Simulation summary

Crystal & Symmetry & Case & observed & Method & Volume [Å³ per atom] \\
\hline
Si & - & under an applied pressure of 3 GPa & Si (Fd-3m) at ambient pressure: volume = 20.02 Å³/atom (diffraction) & spline MEAM (force field) & 19.4 \\
vacancy-ordered double perovskite Cs2SnCl6 & Fm-3m & -1% equibiaxial strain in (001) & unstrained Cs2SnCl6 (Fm-3m): volume = 30.78 Å³/atom (diffraction) & AM05 & 33.5 \\
trigonal yttrium gallium nitride (YGaN2) & P3m1 & -2% equibiaxial strain in (0001) & - & SevenNet-l3i5 (machine-learned potential) & 14.9 \\
Li3Ga2 & R-3m & - & volume = 15.30 Å³/atom (diffraction) & r2SCAN & 14.9 \\
cubic lithium arsenide (Li3As) & Fm-3m & - & Li3As (P63/mmc): volume = 16.27 Å³/atom (diffraction) & SevenNet-l3i5 (machine-learned potential) & 14.4 \\
trigonal Ag-Cu-Al compound AgCuAl & P3m1 & - & - & SevenNet-0 (machine-learned potential) & 15.2 \\
B1 NbC & - & +1% equibiaxial strain in (001) & unstrained NbC (Fm-3m): volume = 11.16 Å³/atom (diffraction) & r2SCAN & 11.4 \\
ScAlN2 & P-4m2 & - & - & PET-OMat-S (machine-learned potential) & 12.6 \\
SrMg2N2 & P-3m1 & -1.6% uniaxial strain along [11-20] & - & PBEsol & 14.1 \\
trigonal Ag-Cu-Ru compound AgCuRu & P3m1 & - & - & r2SCAN & 14.1 \\
rocksalt ScN & - & - & volume = 11.46 Å³/atom (diffraction) & MACE-MPA-0 (machine-learned potential) & 11.5 \\
tetragonal strontium silver silicide (SrAg2Si2) & I4/mmm & - & volume = 20.11 Å³/atom (diffraction) & PBEsol & 19.6 \\
ScInN2 & I-42d & - & - & LDA & 14.4 \\
perovskite KMgF3 & Pm-3m & at 3 GPa & KMgF3 (Pm-3m) at ambient pressure: volume = 12.67 Å³/atom (diffraction) & PBEsol+D3(BJ) & 11.9 \\
cubic Pt-In compound PtIn2 & Fm-3m & - & volume = 21.37 Å³/atom (diffraction) & PBEsol & 21.6 \\
Na2Te & Fm-3m & +1.6% uniaxial strain along [110] & unstrained Na2Te (Fm-3m): volume = 32.60 Å³/atom (diffraction) & SCAN & 32.1 \\
orthorhombic ordered Si0.5Ge0.25Sn0.25 & Fmm2 & [010] axis strained uniaxially by -0.5% & - & PBE & 26.3 \\
tetragonal SrZnSbF & P4/nmm & - & - & PBEsol & 21.1 \\
trigonal ordered Si0.5Ge0.5 & P3m1 & - & - & GFN1-xTB (tight binding) & 23.2 \\
hR3-CaSi2 & - & under an applied pressure of 2 GPa & CaSi2 (P-3m1) at ambient pressure: volume = 22.25 Å³/atom (diffraction) & PBE & 21.9 \\
stishovite (SiO2) & P42/mnm & at 4 GPa & SiO2 (P42/mnm) at ambient pressure: volume = 7.77 Å³/atom (diffraction) & non-SCC DFTB (tight binding) & 7.4 \\
rocksalt SrO & Fm-3m & +0.75% equibiaxial strain in (001) & unstrained SrO (Fm-3m): volume = 17.18 Å³/atom (diffraction) & PET-OMAD-S (machine-learned potential) & 17.0 \\
rutile MgF2 & P42/mnm & under an applied pressure of 9 GPa & MgF2 (P42/mnm) at ambient pressure: volume = 10.73 Å³/atom (diffraction) & PBE & 10.5 \\
tetragonal Ti-Mo compound TiMo2 & I4/mmm & - & - & PBE & 15.8 \\
c-BAs & - & - & volume = 13.63 Å³/atom (diffraction) & LDA & 13.4 \\
Tl2NaRhF6 & Fm-3m & - & volume = 15.49 Å³/atom (diffraction) & vdW-DF-cx & 15.3 \\
rhombohedral scandium titanium boride (ScTi2B6) & R-3m & - & - & PET-OMAD-S (machine-learned potential) & 8.8 \\
cubic Mg-Tl-Ag compound Mg4Tl3Ag & Im-3m & - & - & PBEsol & 21.9 \\
zincblende BP & F-43m & - & volume = 11.68 Å³/atom (diffraction) & RPBE+D3 & 11.7 \\
Ti & P6/mmm & -1% biaxial strain in the (0001) plane & unstrained Ti (P63/mmc): volume = 17.64 Å³/atom (diffraction) & PBEsol & 16.2 \\
tetragonal TiSi3C4 & P-4m2 & -2% equibiaxial strain in (001) & - & PET-OMat-S (machine-learned potential) & 10.9 \\
rhombohedral LiNbO3 & R3c & under an applied pressure of 16 GPa & LiNbO3 (R3c) at ambient pressure: volume = 10.62 Å³/atom (293 K, diffraction) & PBEsol & 9.4 \\